{"formula": "orthorhombic Ni3As2O8", "xc": "r2SCAN+DMFT at 600 K with no U on the anions", "photon energy at which an insulator's absorption reaches 5 per μm by DMFT [eV]": 3.9, "solar absorptance of a 200 nm film by DMFT [%]": 1.3, "absorption coefficient at 633 nm by DMFT [per μm]": 0.0, "reflectance at 633 nm by DMFT [%]": 11, "gap of the paramagnet in DMFT's optics [eV]": 2.7}
{"formula": "trigonal TaFe3Sr3Si2O14", "sg": "P321, no. 150", "xc": "PBEsol+DMFT at 600 K with no U on the anions", "photon energy at which an insulator's absorption reaches 5 per μm by DMFT [eV]": 4.0, "absorption coefficient at 633 nm by DMFT [per μm]": 0.0, "reflectance at 633 nm by DMFT [%]": 10, "gap of the paramagnet in DMFT's optics [eV]": 3.5, "solar absorptance of an insulator's 200 nm film by DMFT [%]": 1}
{"formula": "triclinic BiMnO5As", "sg": "P-1, no. 2", "xc": "PBEsol+DMFT at 600 K with no U on the anions", "photon energy at which an insulator's absorption reaches 5 per μm by DMFT [eV]": 3.0, "absorption coefficient at 633 nm by DMFT [per μm]": 0.0, "reflectance at 633 nm by DMFT [%]": 15, "gap of the paramagnet in DMFT's optics [eV]": 2.5, "solar absorptance of an insulator's 200 nm film by DMFT [%]": 10}
{"formula": "NiTi2O5", "sg": "Cmcm", "xc": "r2SCAN+DMFT at 600 K with no U on the anions", "photon energy at which an insulator's absorption reaches 5 per μm by DMFT [eV]": 2.9, "solar absorptance of an insulator's 200 nm film by DMFT [%]": 11, "absorption coefficient at 633 nm by DMFT [per μm]": 0.0, "reflectance at 633 nm by DMFT [%]": 17, "gap of the paramagnet in DMFT's optics [eV]": 2.5}
{"formula": "triclinic NiV2O10Se2", "sg": "P-1, no. 2", "xc": "r2SCAN+DMFT at 600 K with no U on the anions", "photon energy at which an insulator's absorption reaches 5 per μm by DMFT [eV]": 2.5, "solar absorptance of a 200 nm film by DMFT [%]": 19, "absorption coefficient at 633 nm by DMFT [per μm]": 0.0, "reflectance at 633 nm by DMFT [%]": 19, "gap of the paramagnet in DMFT's optics [eV]": 2.2}
{"formula": "orthorhombic InMnSiO5", "sg": "Pnnm, no. 58", "xc": "PBEsol+DMFT at 600 K with no U on the anions", "photon energy at which an insulator's absorption reaches 5 per μm by DMFT [eV]": 3.6, "absorption coefficient at 633 nm by DMFT [per μm]": 0.0, "reflectance at 633 nm by DMFT [%]": 11, "gap of the paramagnet in DMFT's optics [eV]": 2.0, "solar absorptance of an insulator's 200 nm film by DMFT [%]": 12}
{"formula": "K2V3O8", "sg": "P4bm", "xc": "r2SCAN+DMFT at 600 K with no U on the anions", "photon energy at which an insulator's absorption reaches 5 per μm by DMFT [eV]": 1.5, "solar absorptance of a 200 nm film by DMFT [%]": 38.5, "absorption coefficient at 633 nm by DMFT [per μm]": 5.6, "reflectance at 633 nm by DMFT [%]": 12, "gap of the paramagnet in DMFT's optics [eV]": 1.2, "experiment": "optical gap = 0.5 eV (in the basal plane, ab-plane reflectance with Kramers-Kronig analysis)"}
{"formula": "tetragonal Mn3O4", "sg": "I41/amd, no. 141", "xc": "PBEsol+DMFT at 600 K with no U on the anions", "photon energy at which an insulator's absorption reaches 5 per μm by DMFT [eV]": 2.7, "absorption coefficient at 633 nm by DMFT [per μm]": 3.3, "reflectance at 633 nm by DMFT [%]": 15, "gap of the paramagnet in DMFT's optics [eV]": 1.6, "solar absorptance of a 200 nm film by DMFT [%]": 30.9}
{"formula": "monoclinic Mn2Te3O8", "sg": "C2/c, no. 15", "xc": "r2SCAN+DMFT at 600 K with no U on the anions", "photon energy at which an insulator's absorption reaches 5 per μm by DMFT [eV]": 2.7, "solar absorptance of an insulator's 200 nm film by DMFT [%]": 17, "absorption coefficient at 633 nm by DMFT [per μm]": 0.0, "reflectance at 633 nm by DMFT [%]": 15, "gap of the paramagnet in DMFT's optics [eV]": 2.0}
{"formula": "trigonal PdMnSeO6", "sg": "P-31c, no. 163", "xc": "PBEsol+DMFT at 600 K with no U on the anions", "photon energy at which an insulator's absorption reaches 5 per μm by DMFT [eV]": 1.7, "absorption coefficient at 633 nm by DMFT [per μm]": 20.0, "reflectance at 633 nm by DMFT [%]": 33, "gap of the paramagnet in DMFT's optics [eV]": 1.6, "solar absorptance of a 200 nm film by DMFT [%]": 52.3}
{"formula": "CoTi2O5", "sg": "Cmcm", "xc": "r2SCAN+DMFT at 600 K with no U on the anions", "photon energy at which an insulator's absorption reaches 5 per μm by DMFT [eV]": 2.9, "solar absorptance of an insulator's 200 nm film by DMFT [%]": 12, "absorption coefficient at 633 nm by DMFT [per μm]": 0.0, "reflectance at 633 nm by DMFT [%]": 17, "gap of the paramagnet in DMFT's optics [eV]": 2.3}
{"formula": "MnMgSiO4 olivine", "xc": "PBEsol+DMFT at 600 K with no U on the anions", "photon energy at which an insulator's absorption reaches 5 per μm by DMFT [eV]": 5.4, "absorption coefficient at 633 nm by DMFT [per μm]": 0.0, "reflectance at 633 nm by DMFT [%]": 8, "gap of the paramagnet in DMFT's optics [eV]": 2.9, "solar absorptance of a 200 nm film by DMFT [%]": 0.3}
{"formula": "mullite-type Fe4Bi2O9", "xc": "PBEsol+DMFT at 600 K with no U on the anions", "photon energy at which an insulator's absorption reaches 5 per μm by DMFT [eV]": 2.6, "absorption coefficient at 633 nm by DMFT [per μm]": 1.3, "reflectance at 633 nm by DMFT [%]": 16, "gap of the paramagnet in DMFT's optics [eV]": 1.6, "solar absorptance of an insulator's 200 nm film by DMFT [%]": 24, "experiment": "optical gap = 2.13 eV (mullite-type, powder, direct transition, calcined above 873 K, diffuse reflectance)"}
{"formula": "orthorhombic NiTeO3", "sg": "Pnma, no. 62", "xc": "r2SCAN+DMFT at 600 K with no U on the anions", "photon energy at which an insulator's absorption reaches 5 per μm by DMFT [eV]": 3.7, "solar absorptance of an insulator's 200 nm film by DMFT [%]": 1, "absorption coefficient at 633 nm by DMFT [per μm]": 0.0, "reflectance at 633 nm by DMFT [%]": 17, "gap of the paramagnet in DMFT's optics [eV]": 3.4}
{"formula": "orthorhombic MnTeO3", "sg": "Pnma, no. 62", "xc": "PBEsol+DMFT at 600 K with no U on the anions", "photon energy at which an insulator's absorption reaches 5 per μm by DMFT [eV]": 3.0, "absorption coefficient at 633 nm by DMFT [per μm]": 0.0, "reflectance at 633 nm by DMFT [%]": 17, "gap of the paramagnet in DMFT's optics [eV]": 2.8, "solar absorptance of an insulator's 200 nm film by DMFT [%]": 6}
{"formula": "monoclinic CoPO4", "sg": "Cc, no. 9", "xc": "PBEsol+DMFT at 600 K with no U on the anions", "photon energy at which an insulator's absorption reaches 5 per μm by DMFT [eV]": 4.2, "absorption coefficient at 633 nm by DMFT [per μm]": 0.0, "reflectance at 633 nm by DMFT [%]": 5, "gap of the paramagnet in DMFT's optics [eV]": 2.3, "solar absorptance of an insulator's 200 nm film by DMFT [%]": 1}
{"formula": "monoclinic V2ScO6", "sg": "Cm, no. 8", "xc": "r2SCAN+DMFT at 600 K with no U on the anions", "photon energy at which an insulator's absorption reaches 5 per μm by DMFT [eV]": 3.6, "solar absorptance of an insulator's 200 nm film by DMFT [%]": 36, "absorption coefficient at 633 nm by DMFT [per μm]": 2.5, "reflectance at 633 nm by DMFT [%]": 14}
{"formula": "monoclinic Nb2CoMg2O8", "sg": "C2/c, no. 15", "xc": "PBEsol+DMFT at 600 K with no U on the anions", "photon energy at which an insulator's absorption reaches 5 per μm by DMFT [eV]": 3.2, "absorption coefficient at 633 nm by DMFT [per μm]": 0.0, "reflectance at 633 nm by DMFT [%]": 16, "gap of the paramagnet in DMFT's optics [eV]": 2.5, "solar absorptance of an insulator's 200 nm film by DMFT [%]": 7}
{"formula": "Sr2CoTeO6", "sg": "P21/c", "xc": "PBEsol+DMFT at 600 K with no U on the anions", "photon energy at which an insulator's absorption reaches 5 per μm by DMFT [eV]": 3.1, "absorption coefficient at 633 nm by DMFT [per μm]": 0.1, "reflectance at 633 nm by DMFT [%]": 14, "gap of the paramagnet in DMFT's optics [eV]": 1.4, "solar absorptance of an insulator's 200 nm film by DMFT [%]": 10}
{"formula": "LiCr(PO4)F", "sg": "P-1", "xc": "r2SCAN+DMFT at 600 K with no U on the anions", "photon energy at which an insulator's absorption reaches 5 per μm by DMFT [eV]": 5.1, "solar absorptance of an insulator's 200 nm film by DMFT [%]": 2, "absorption coefficient at 633 nm by DMFT [per μm]": 0.0, "reflectance at 633 nm by DMFT [%]": 8, "gap of the paramagnet in DMFT's optics [eV]": 2.2}
{"formula": "CaV3O7", "sg": "Pnma", "xc": "r2SCAN+DMFT at 600 K with no U on the anions", "photon energy at which an insulator's absorption reaches 5 per μm by DMFT [eV]": 2.3, "solar absorptance of an insulator's 200 nm film by DMFT [%]": 37, "absorption coefficient at 633 nm by DMFT [per μm]": 4.7, "reflectance at 633 nm by DMFT [%]": 14, "gap of the paramagnet in DMFT's optics [eV]": 1.4}
{"formula": "CrTiSbO6", "sg": "P42nm", "xc": "r2SCAN+DMFT at 600 K with no U on the anions", "photon energy at which an insulator's absorption reaches 5 per μm by DMFT [eV]": 2.4, "solar absorptance of an insulator's 200 nm film by DMFT [%]": 27, "absorption coefficient at 633 nm by DMFT [per μm]": 1.3, "reflectance at 633 nm by DMFT [%]": 19, "gap of the paramagnet in DMFT's optics [eV]": 1.4}
{"formula": "spinel Fe2ZnO4", "sg": "Fd-3m, no. 227", "xc": "PBEsol+DMFT at 600 K with no U on the anions", "photon energy at which an insulator's absorption reaches 5 per μm by DMFT [eV]": 3.4, "absorption coefficient at 633 nm by DMFT [per μm]": 0.0, "reflectance at 633 nm by DMFT [%]": 12, "gap of the paramagnet in DMFT's optics [eV]": 2.4, "solar absorptance of an insulator's 200 nm film by DMFT [%]": 5, "experiment": "band gap = 1.9 eV (approximate value)"}
{"formula": "triclinic V4SrO10", "sg": "P-1, no. 2", "xc": "r2SCAN+DMFT at 600 K with no U on the anions", "photon energy at which an insulator's absorption reaches 5 per μm by DMFT [eV]": 1.1, "solar absorptance of an insulator's 200 nm film by DMFT [%]": 60, "absorption coefficient at 633 nm by DMFT [per μm]": 7.4, "reflectance at 633 nm by DMFT [%]": 15}